Simulation summary

1. V₄MoC₄ in I4/m: PET-MAD-S 1.6 (machine-learned potential) atomic volume 10.1 Å³/atom
2. NiO₂ in P6₃mc, under biaxial strain of +1.5% in the (0001) plane: optB86b-vdW+U lowest zone-center optical phonon frequency (negative if imaginary) 38.53 cm⁻¹
3. Ga₇AlP₈ in R3m: GGA-PBEsol ΔEf -0.43 eV atom⁻¹
4. CsCO3 in R-3c: MS2 ΔEf -1.39 eV atom⁻¹
5. Ti₃AlB₄ in Pmmm: r²SCAN atomic volume 10.3 Å³/atom
6. NaCaCdBi in F-43m: SCAN+rVV10 ΔEf -0.53 eV atom⁻¹
7. Hf₂InS in R3m: PET-MAD-S 1.6 (machine-learned potential) (remark: without LO-TO splitting) maximum zone-center phonon frequency (no LO-TO splitting) 360 cm⁻¹
8. MgRhZnGa in F-43m: HSE lowest zone-center optical phonon frequency (negative if imaginary) 95.94 cm⁻¹
9. SrPdSn2Si in I4mm: PET-OMat-S (machine-learned potential) (remark: without LO-TO splitting) maximum zone-center phonon frequency (no LO-TO splitting) 312 cm⁻¹
10. HgCd₅S₂Te₄ in P3m1: HSE calculated band gap 0.78 eV
11. Co2AgAl in P3m1, +2% uniaxial strain along [1-100]: r²SCAN average transverse strain -0.618 %
12. TiIrCu₂ in P4/mmm: r²SCAN D(E) averaged from about 0.2 eV below to about 0.2 eV above EF 0.843 states/eV per atom, Fermi velocity averaged over the Fermi surface 2.750 10⁵ m/s, isotropically averaged Drude plasma energy 4.028 eV, ab-plane unscreened plasma frequency 4.502 eV, intraband plasma frequency ωp (E ∥ c) 2.854 eV, bulk resistivity × MFP, directional mean 10.39 10⁻¹⁶ Ω m²
13. MgO₂ in Pa-3, (001) plane strained biaxially by -3%, remaining dimensions unchanged: r²SCAN calculated Eg^dir 4.881 eV [experiment: MgO2 (Pa-3): optical gap 4.41 eV (nanostructure, UV-Vis absorption)]
14. CdZn₂Te₃ in Cmc2₁: TM (remark: doubtful: it includes the strain energy of another functional's geometry) ΔEf -0.32 eV atom⁻¹
15. ZrTi5N6 in P-3m1: GGA-PBEsol resistivity ρ at 300 K 16.9 μΩ-cm
16. Ca₂AgMg in Amm2: SevenNet-l3i5 (machine-learned potential) (remark: without LO-TO splitting) maximum zone-center phonon frequency (no LO-TO splitting) 197 cm⁻¹
17. Y₂CuGa₃ in Cm: WC (remark: doubtful: it includes the strain energy of another functional's geometry) ΔEf -0.64 eV atom⁻¹
18. HfZr2C2 in R-3m: r²SCAN crystallographic density Dx 8.292 g/cm3, average nearest-neighbour interatomic distance 2.285 angstrom, unit cell dimension a 3.319 angstrom, length of lattice vector c 24.25 angstrom, average Zr-site bond length (3 nearest neighbors) 2.268 angstrom
19. K2CdSnS4 in I-4, at 2 GPa: r²SCAN+D3(BJ)-ATM ε(0) 10.4
20. CsSrAlI₆ in P312: GGA-PBEsol (remark: doubtful: it relaxed to a cell whose proportions differ from the given one's by over 8%) hole effective mass mh* harmonically averaged over directions 4.499 m₀
21. Ba2Au2Sn in Immm, -3% biaxial strain in the (100) plane: MACE-MPA-0 (machine-learned potential) (remark: without LO-TO splitting) maximum zone-center phonon frequency (no LO-TO splitting) 98 cm⁻¹
22. Mg₂In₂S₂Se₃ in P-3m1: PET-OMat-S+D3(BJ) (machine-learned potential) Voigt–Reuss–Hill shear modulus 15.26 GPa, E_Hill 40.00 GPa, second-order elastic constant C11 75.24 GPa, second-order elastic constant C12 33.96 GPa, second-order elastic constant C13 15.54 GPa, second-order elastic constant C33 49.51 GPa
23. Tl₃VSe₂S₂ in Fmm2: PET-OMat-S (machine-learned potential) ΔEf -0.59 eV atom⁻¹
24. TiGaAl in P-6m2, lattice fixed to that of ScGaAl: DFT-LDA calculated band gap 0.00 eV
25. Pt3In in R-3m: HSEsol+SOC calculated band gap 0.00 eV [experiment: Pt3In (Cu3Au type, Pm-3m): band gap 0 eV (a metal, no gap)]
26. CdZn₃W₄S₁₆ in P2: r²SCAN calculated band gap 0.00 eV
27. Fe2SiGe in P4/mmm: vdW-DF3-opt1 lowest zone-center optical phonon frequency (negative if imaginary) 185.5 cm⁻¹
28. ScCo₂Sn in Fm-3m, under biaxial strain of -1.5% in the (001) plane: GGA-PBEsol (remark: without LO-TO splitting) maximum zone-center phonon frequency (no LO-TO splitting) 278 cm⁻¹
29. Ti₃NbAl₂Ru₆ in C2/m: GGA-PBEsol ΔEf -0.71 eV atom⁻¹
30. CdHe2SnF6 in Fm-3m: DFT-LDA ΔEf -2.04 eV atom⁻¹
31. CuO in P42/mmc: r²SCAN ρλ figure of merit for basal-plane transport 16.23 10⁻¹⁶ Ω m², product of resistivity and electron mean free path along the c direction 8.003 10⁻¹⁶ Ω m²
32. CuPt-ordered Ga2PAs in R3m, +0.5% biaxial strain in the (0001) plane: PBEsol+D3 calculated band gap 0.94 eV [experiment: unstrained GaP0.5As0.5 (alloy, F-43m): band gap 2.05 eV]